DFT results

Calculations on ScLaN₂ (P3m1, no. 156) (at the lattice parameters of YScN₂) with hybrid DFT (HSE06) yield a calculated lowest direct band-gap energy E_dir of 0.445 eV.
Calculations on ThAg₂K₂S₄ (C2/m, no. 12) (uniaxial [100] strain of -1.6%) with DFT (r2SCAN) yield a total energy per atom referenced to zero strain of 1.441 meV per atom and a uniaxial stress (tension positive) of -1.140 GPa.
With DFT-PBEsol, we obtain for PtTl₂Br₂Cl₄ (I4/mmm, no. 139) (remark: doubtful) a mean electronic dielectric constant ε_∞ of 4.999 and a static refractive index n(0) averaged over directions of 2.236.
Calculations on LiNaK₂SSe (Pmm2, no. 25) ((100) biaxial strain, ε = -0.5%) with DFT (r2SCAN) yield a longest K–neighbour distance in the first coordination sphere of 3.482 angstrom and a (100) out-of-plane strain of 0.301 %.
With TM, we obtain for AgPd₂Sc (P4/mmm, no. 123) a heat of formation of -0.65 eV atom⁻¹.
With DFT-PBEsol, we obtain for BiMg₂SrSb (Cmcm, no. 63) a heat of formation of -0.60 eV atom⁻¹.
With HSEsol, we obtain for Ag2Pb2BrCl5 (Cm) (remark: doubtful) a direction-averaged hole mass m_h (harmonic mean) of 1.014 m₀.
Calculations on Y₅SbAs₄ (Immm, no. 71) with rev-vdW-DF2 yield a DOS within ~0.2 eV of E_F of 0.124 states/eV per atom.
Calculations on CoLaP (I4₁md, no. 109) ((001) biaxial strain, ε = +0.8%) with DFT-PBEsol yield a lowest optical-branch frequency at the BZ center (negative for an imaginary mode) of 78.80 1/cm.
With OFR2, we obtain for double perovskite NbAlSr₂O₆ a calculated energy band gap of 3.09 eV.
With DFT (r2SCAN), we obtain for ZrGe5Ta2C2 (I4/mmm) a DOS within ~0.4 eV of E_F of 0.676 states/eV per atom and a largest normal-mode wavenumber at the simulation cell's Brillouin-zone center of 963.8 1/cm.
Experiment gives NbYO4 (C2/c) a band gap of 4.56 eV (monoclinic fergusonite, powder, 300 K, diffuse reflectance). Calculations on monoclinic NbYO₄ with DFT (r2SCAN) yield a calculated energy band gap of 4.11 eV.